First-principles data

Calculations on rhombohedral TlCdF3 in R3m with r2SCAN meta-GGA yield a heat of formation of -2.25 eV per atom.

Calculations on NaCo4O8 in I4/m with r2SCAN meta-GGA yield a density of 5.17 g/cm3, an energy above the convex hull of competing phases of -24 meV atom⁻¹, an atomisation energy per atom of 4.61 eV per atom and a DOS at EF of 0.20 per eV per atom.

With r2SCAN+rVV10, we obtain for Na2CdSn in P63/mmc a V/N of 26.7 Å^3/atom. In experiments on it, the volume is 27.25 Å³/atom (diffraction).

Calculations on tetragonal NaSrTaS4 in I-4 with r2SCANh yield a heat of formation of -1.57 eV per atom.

With r2SCAN+rVV10, we obtain for trigonal Pm2S in P-3m1 a V/N of 28.4 Å^3/atom.

With r2SCANh, we obtain for orthorhombic TlBi2O4Br in Amm2 a calculated VBM–CBM gap of 2.61 eV.

With r2SCAN+rVV10, we obtain for cubic Ag3TaS4 in P-43m a density of 4.83 g/cm3, an energy above the convex hull of competing phases of 34 meV atom⁻¹ and an atomisation energy per atom of 4.28 eV per atom.

Calculations on orthorhombic BaNiO2 in I212121 with r2SCAN+U yield a V/N of 16.6 Å^3/atom. Measurements on BaNiO2 (Cmcm) find a volume of 15.58 Å³/atom (diffraction).